Computed values

Within DFT (PBEsol), tetragonal Cu8Ca4SiGeAs6 (I-42m) is found to have a volume of 17 Å³ per atom.

Au6Al (R-3) (at 20 GPa) was studied in EAM (force field), where its volume equals 15 Å³ per atom.

rhombohedral AlTiO3 (R3m) was studied in SevenNet-0+D3(BJ) (machine-learned potential), where its volume equals 10 Å³ per atom.

triclinic Rb2TeSeS4 (P1) (uniaxial strain ε = -2.4% along [001]) was studied in hybrid DFT (HSE06), where its volume equals 32 Å³ per atom.

D019 Ir3W was studied in DFT (r2SCAN), where its volume equals 15 Å³ per atom. When Ir3W (P63/mmc) is measured, the volume is 14.35 Å³/atom (diffraction).

tetragonal Ni2PtCoSi4 (I4mm) (-2.4% (001) biaxial strain) was studied in DFT (PBEsol), where its volume equals 12 Å³ per atom.

rhombohedral SnPb4Se5 (R-3m) (under 3 GPa) was studied in GFN1-xTB (tight binding), where its volume equals 24 Å³ per atom.

Within DFT (PBEsol), monoclinic Tl3AlNi6Y2 (C2/m) (+1% (100) biaxial strain) is found to have a volume of 17 Å³ per atom.

Pb2ZnSnTe4 (P2/m) was studied in DFT (r2SCAN), where its volume equals 31 Å³ per atom.

tetragonal Bi2CdSrRb2 (P-4m2) was studied in PET-OMAD-S (machine-learned potential), where its volume equals 39 Å³ per atom.

Within DFT (r2SCAN), trigonal Cu5AgRu2 (P3m1) (uniaxial strain ε = -3% along [0001]) is found to have a volume of 13 Å³ per atom.

tetragonal ZnBeTe2 (P-4m2) (-1.5% (001) biaxial strain) was studied in PET-OMat-S+D3(BJ) (machine-learned potential), where its volume equals 24 Å³ per atom.

Within vdW-DF2, hexagonal ordered AlTe0.5Se0.5 (P-6m2) is found to have a volume of 31 Å³ per atom.

Within rigid-ion Morse (force field), anatase TiO2 (I41/amd) is found to have a volume of 11 Å³ per atom. As measured, TiO2 (I41/amd) has a volume of 11.36 Å³/atom (diffraction).

orthorhombic Sc2S2Se (Immm) was studied in hybrid DFT (HSE06), where its volume equals 23 Å³ per atom.

Within hybrid DFT (HSE06), orthorhombic AlCa2Ba (Cmcm) is found to have a volume of 41 Å³ per atom.

SnP (R-3m) was studied in r2SCAN+D3(BJ), where its volume equals 27 Å³ per atom.

cubic silver tetracyanoborate (P-43m) was studied in DFT (PBEsol), where its volume equals 18 Å³ per atom.

Within MACE-MPA-0 (machine-learned potential), rhombohedral Cr2MnGeSe6 (R3) is found to have a volume of 21 Å³ per atom.

Within rev-vdW-DF2, orthorhombic LiHTe (Pmc21) is found to have a volume of 23 Å³ per atom.

cubic TaHf3N (Pm-3m) was studied in DFT (r2SCAN), where its volume equals 17 Å³ per atom.

half-Heusler YNiBi (F-43m) (+1% biaxial strain in the (001) plane) was studied in DFT (r2SCAN), where its volume equals 23 Å³ per atom.

tetragonal Al6CuCoPt4 (I4/mmm) (-0.5% (001) biaxial strain) was studied in PET-OMAD-S (machine-learned potential), where its volume equals 14 Å³ per atom.

monoclinic Mo4Ta2Ti (C2/m) was studied in DFT (r2SCAN), where its volume equals 16 Å³ per atom.